First-principles data

| Crystal | Space group | observed | Functional | Result |
|---|---|---|---|---|
| Ba2YTaO6 | I4/m | - | r2SCAN | magnetic moment per atom 0.00 μ_B/atom |
| PdP2 (100) | C2/c | - | r2SCAN | specific surface energy 1.13 J/m2 |
| SrGe2 | Pnma | SrGe2 (P-3m1): volume 25.11 Å³/atom (diffraction) | r2SCAN | mean atomic volume 27.0 Å³/atom |
| Tc2Fe4Ga2C | P4/mmm | - | r2SCAN | density ρ 8.46 g/cm^3; energy relative to competing phases 110 meV/atom; atomisation energy per atom 4.97 eV/atom; DOS at EF 0.54 per eV per atom |
| Zr4ZnGa3 | Pmm2 | - | r2SCAN | magnetic moment per atom 0.00 μ_B/atom |
| KAlH4 | P4/mmm | - | HSE06 | computed energy gap 3.58 eV |
| SrAg4Sb2 | R-3m | - | r2SCAN | density ρ 7.66 g/cm^3; energy relative to competing phases 15 meV/atom; atomisation energy per atom 2.98 eV/atom; DOS at EF 0.12 per eV per atom |
| β-Si3N4 | - | formation enthalpy -828 kJ/mol, or -1.226 eV/atom (powder, 298.15 K, fluorine combustion calorimetry) | r2SCAN | ΔEf -1.28 eV/atom |
| GdZnIn | P63/mmc | - | r2SCAN | largest local moment 7.28 μ_B; magnetisation μ0M 1.28 T; magnitude of the spin polarisation of the Fermi-level density of states 1 %; lowest energy among non-FM spin configurations, referenced to FM 16 meV per magnetic atom |
| Fe5Pt3 (111) | Cmmm | - | r2SCAN | electron work function 4.46 eV |
| SrIn2O4 | Pnma | volume 13.10 Å³/atom (diffraction) | r2SCAN | mean atomic volume 13.3 Å³/atom |
| zinc blende GaN | F-43m | band gap 3.3 eV (zincblende, direct) | G0W0 with spin-orbit coupling | computed energy gap 3.29 eV |
| LaZnSbO | P4/nmm | - | r2SCAN | mean atomic volume 21.4 Å³/atom |
| AgInSiS4 | I-4 | - | HSE06 with spin-orbit coupling | computed energy gap 2.90 eV |
| Sc5Si2Te2 | Cmce | - | r2SCAN | modulus of rigidity (G) 48 GPa; modulus of elasticity 119 GPa |
| SnI2Cl2 (11-1) | C2/c | - | r2SCAN+rVV10 | specific surface energy 0.10 J/m2 |
| chalcopyrite MgGeP2 | - | - | r2SCAN+rVV10 | ΔEf -0.39 eV/atom |
| B19 MoIr | Pmma | volume 14.64 Å³/atom (diffraction) | r2SCAN | mean atomic volume 14.7 Å³/atom |
| Mg5Ta3N8 | R-3m | - | derived from a Pourbaix diagram (r2SCAN, with tabulated energies of ions and oxides) | maximum Pourbaix decomposition energy per N atom at pH 1 from −0.5 to 0 V 3.394 eV |
| Nd2OsSi2 | C2/m | - | r2SCAN+rVV10 | mean atomic volume 21.4 Å³/atom |
| Na3Cu4S4 | Pbam | - | r2SCAN | density ρ 3.88 g/cm^3; energy relative to competing phases -25 meV/atom; atomisation energy per atom 3.54 eV/atom; DOS at EF 0.29 per eV per atom |
| RbLiTe | P4/nmm | - | HSE06 | computed minimum direct band gap 3.20 eV; computed electronic band gap Eg with SOC included 2.88 eV |
| BaTe2O6 | Cmcm | - | r2SCAN | density ρ 6.12 g/cm^3; energy relative to competing phases -21 meV/atom; atomisation energy per atom 4.30 eV/atom |
| Tl2MoF5 | C2/c | - | r2SCAN+U | magnetic moment per atom 0.00 μ_B/atom |